Sc2ZrTe4 (space group Cmmm, orthorhombic) by r2SCAN+rVV10 => magnetic moment 0.0 μ_B/atom
Ta2Cu2In (space group P4/nmm, tetragonal) by DFT (r2SCAN) => magnetic moment 0.0 μ_B/atom
NaMg4Ta4WRu2 (space group P4/mmm, tetragonal) by DFT (r2SCAN) => magnetic moment 0.0 μ_B/atom
BaMgSi (space group P4/nmm, tetragonal) by r2SCAN+rVV10 => magnetic moment 0.0 μ_B/atom
ordered GeTe0.25Se0.75 (space group P6_3mc, hexagonal) by r2SCAN+rVV10 => magnetic moment 0.0 μ_B/atom
Ag8HgV7F48 (space group P2_1/m, monoclinic) by DFT (r2SCAN) (remark: the magnetic order is undecided) => magnetic moment 0.0 μ_B/atom
Li2CdSiSe4 (space group Pna2_1, orthorhombic) by DFT (r2SCAN) => magnetic moment 0.0 μ_B/atom
Cs2Sc5MgIr8Ge2 (space group I4/mmm) by r2SCAN+rVV10 => magnetic moment 0.0 μ_B/atom
PtGaSi (space group P4/nmm, tetragonal) by DFT (r2SCAN) => magnetic moment 0.0 μ_B/atom
LiAgB2S4 (space group I-4, tetragonal) by DFT (r2SCAN) => magnetic moment 0.0 μ_B/atom
Sb2P9 (space group C2/c, monoclinic) by vdW-DF3-opt2 => magnetic moment 0.0 μ_B/atom
Cd2Si2SbAs3 (space group C2, monoclinic) by DFT (r2SCAN) => magnetic moment 0.0 μ_B/atom
Co2FeAl (space group P4/mmm, tetragonal) by DFT (r2SCAN) => magnetic moment 1.3 μ_B/atom; vs measured: Co2FeAl (Fm-3m): saturation moment per atom = 1.317 μB
LaPt3Au2 (space group R3m, rhombohedral) by DFT (LDA) => magnetic moment 0.0 μ_B/atom
CuVO3 (space group C2/c, monoclinic) by r2SCAN+U => magnetic moment 0.0 μ_B/atom
LaPtAu (space group Pmma, orthorhombic) by DFT (r2SCAN) => magnetic moment 0.0 μ_B/atom